DFT results

Sn$_2$Au (001) (space group I4/mmm), 19.4 Å film by PBEsol → computed band gap E$_g$ 0.00 eV [observed: bulk Sn2Au (Pbca): band gap = 0 eV (a metal, no gap)]
lithium borocarbide (space group P6$_3$/mmc) by PBE0@PBE → computed band gap E$_g$ 2.23 eV
rhombohedral Sb (space group R-3m), (0001) surface, 3.7 Å film by LDA → computed band gap E$_g$ 0.88 eV [observed: bulk Sb (amorphous): band gap = 0.1 eV]
CuGaPCl (space group R3m) by PBE → computed band gap E$_g$ 1.32 eV
Pt$_3$CrSe$_8$ (space group P2/m) by LDA → computed band gap E$_g$ 0.00 eV
bismuth oxybromide (space group Pnma) by r2SCAN → computed band gap E$_g$ 3.13 eV [observed: BiOBr (P4/nmm): band gap = 2.92 eV (experimental value quoted from Springer Materials)]
full-Heusler SnTiRu$_2$ (110), 6.6 Å film by LDA → computed band gap E$_g$ 0.00 eV
fcc lithium (001), 4.3 Å film by LDA → computed band gap E$_g$ 0.00 eV [observed: bulk Li (bcc, Im-3m): band gap = 0 eV (a metal, no gap)]
silver tetrachloroaluminate (space group C2/m), nanosheet, 1 layer by rev-vdW-DF2 → computed band gap E$_g$ 3.10 eV
AlMg (10$\bar{1}$0) (space group R$\bar{3}$m), 5.3 Å film by LDA → computed band gap E$_g$ 0.00 eV [observed: bulk AlMg (phase not stated): band gap = 0 eV (metallic, no gap)]
w-boron nitride (10$\bar{1}$0), 8.8 Å film by HSE06@PBE → computed band gap E$_g$ 5.22 eV [observed: bulk BN (hexagonal, P63/mmc): band gap = 6.4 eV (approximate)]
MoNbZr$_2$C$_4$ (010) (space group C2/m), 6.4 Å film by PBE → computed band gap E$_g$ 0.00 eV
CrMoB$_2$ (space group I4$_1$md) by PBE → computed band gap E$_g$ 0.00 eV
rutile germanium dioxide (100) (space group P4$_2$/mnm), 6.7 Å film by HSE06@PBE → computed band gap E$_g$ 3.81 eV [observed: bulk GeO2 (rutile, P42/mnm): band gap = 4.6 eV]
CdMgNa$_4$Cl$_8$ (space group P2/m) by LDA → computed band gap E$_g$ 3.78 eV
KAlGeO4 (space group P63) by HSE06@PBE → computed band gap E$_g$ 5.47 eV
Hf$_2$SiGeO$_8$ (space group Fmm2) by HSE06@PBE → computed band gap E$_g$ 5.97 eV
GaIn$_3$Se$_4$ (space group I$\bar{4}$2m) by LDA → computed band gap E$_g$ 0.00 eV
Cd$_2$Pb$_3$Te$_5$ (space group C2/m) by r2SCAN → computed band gap E$_g$ 0.25 eV
alpha-lithium aluminate (11$\bar{2}$0), 8.5 Å film by PBEsol → computed band gap E$_g$ 3.53 eV
Zn$_4$SeS$_3$ (space group P$\bar{4}$3m) by PBEsol → computed band gap E$_g$ 1.79 eV
Al$_2$GaInO$_6$ (space group P$\bar{3}$m1) by HSE06@PBE → computed band gap E$_g$ 4.38 eV
matlockite PbFCl (100), 8.1 Å film by RPBE → computed band gap E$_g$ 3.86 eV [observed: bulk PbFCl (P4/nmm): band gap = 5.2 eV (single crystal, reflection spectroscopy)]
ReSTe (space group F$\bar{4}$3m) by PBE (remark: doubtful: the gap is so narrow that the bands may be crossed or inverted) → computed band gap E$_g$ 0.13 eV
Cu$_2$Co$_3$ (001) (space group Immm), 6.3 Å film by PBE → computed band gap E$_g$ 0.00 eV
In2SeS (space group P-3m1), sheet, 1 layer by PBE+D3(BJ) → computed band gap E$_g$ 1.77 eV
BiSnCuAu (11$\bar{2}$0) (space group P3m1), 6.5 Å film by LDA → computed band gap E$_g$ 0.00 eV
SnPbSSe (11$\bar{2}$0) (space group R3m), 4.2 Å film by vdW-DF-cx → computed band gap E$_g$ 1.30 eV
SiGe (space group Pmna) by HSE06@PBE → computed band gap E$_g$ 1.01 eV [observed: Si0.5Ge0.5 (alloy, amorphous): optical gap = 1.43 eV (film, hydrogenated a-Si,Ge:H, about 50 at.% Ge, magnetron sputtered, Tauc plot)]
palladium diantimonide (001) (space group C2/c), 15.0 Å film by LAK → computed band gap E$_g$ 0.00 eV [observed: bulk PdSb2 (Pa-3): band gap = 0 eV (a metal, no gap)]
Pt2Mo-type Ni$_2$V (001) (space group Immm), 11.4 Å film by PBE → computed band gap E$_g$ 0.00 eV
HgCdS$_2$ (space group P3m1) by rev-vdW-DF2 (remark: doubtful: the gap is so narrow that the bands may be crossed or inverted) → computed band gap E$_g$ 0.09 eV